Simulation summary

| compound | symmetry | case | theory | bulk modulus [GPa] | experimental value |
|---|---|---|---|---|---|
| C10H4F2O2S | Pnma | - | HSE06+D3 | 12 | - |
| MnV2B4 | Immm | - | GGA-PBEsol | 286 | - |
| NaAg3HfTe4 | P-43m | - | GGA-PBEsol | 33 | - |
| SrZn2PbTe4 | P2/m | - | GGA-PBEsol | 48 | - |
| ordered Hg0.75Cd0.25S | Amm2 | - | PET-OMAD-S (machine-learned potential) | 59 | - |
| Ag2ZnS2 | P2_1/c | - | GGA-PBEsol | 76 | - |
| TiFeGa | I4mm | on the lattice of VFeGa | PET-OMat-S (machine-learned potential) | 183 | - |
| YLu2TaO7 | Cmcm | - | SevenNet-0 (machine-learned potential) | 166 | - |
| Ti | Fm-3m | - | vdW-DF-cx | 118 | Ti (α (hcp), P63/mmc): bulk modulus 105.1 GPa |
| LaCaPO | R-3m | - | MACE-MPA-0 (machine-learned potential) | 67 | - |
| TiNiAgAl | F-43m | - | PET-OMat-S (machine-learned potential) | 128 | - |
| MnPd2Co | I4/mmm | - | GGA-PBEsol | 181 | - |
| MnGeF6 | P-1 | - | GGA-PBEsol | 19 | - |
| Cd4SeSTe2 | Aem2 | - | PET-MAD-S 1.6+D3(BJ) (machine-learned potential) | 46 | - |
| PdCu | Pmmn | - | r²SCAN | 172 | - |
| YCu4Al2 | I4/mmm | - | PET-MAD-S 1.6 (machine-learned potential) | 109 | - |
| KPbF3 | Pm-3m | - | SevenNet-l3i5 (machine-learned potential) | 42 | - |
| Rh3Ni3Ag2Al8 | P4/mmm | on the lattice of Rh3Ni3Cu2Al8 | PET-OMat-S (machine-learned potential) | 198 | - |
| tetragonal TlInTe2 | I4/mcm | - | LDA | 32 | bulk modulus 19.4 GPa (tetragonal TlSe-type (B37), powder, high-pressure synchrotron XRD) |
| PS2 | P-3m1 | on the lattice of AsS2 | r²SCAN+D3(BJ) | 23 | - |
| HfTi3N2 | P4mm | - | r²SCAN | 196 | - |
| Ti4VN4 | I4/m | - | PET-OMat-S (machine-learned potential) | 236 | - |
| Ba4Se3 | R-3m | - | rev-vdW-DF2 | 26 | - |
| SrMg3SiN4 | Cm | - | PET-OMat-S (machine-learned potential) | 109 | - |
| La2FeGe4 | Amm2 | - | PET-OMat-S (machine-learned potential) | 69 | - |
| rock-salt GaP | - | - | HSEsol+SOC | 109 | GaP (zincblende, F-43m): bulk modulus 88.7 GPa |
| Cs3Rb2AuSbP | R3m | - | PET-OMAD-S (machine-learned potential) | 17 | - |
| Y3PdCd2 | P-3m1 | - | MACE-MPA-0 (machine-learned potential) | 64 | - |
| CaMgAuSi2 | I-4m2 | - | r²SCAN | 81 | - |
| MnRu5Co6 | Cmmm | - | PET-OMat-S (machine-learned potential) | 170 | - |
| NbRuIr2 | P4/mmm | - | MACE-MPA-0 (machine-learned potential) | 339 | - |
| ordered NiSn0.25Si0.75 | Cmm2 | - | GGA-PBEsol | 166 | - |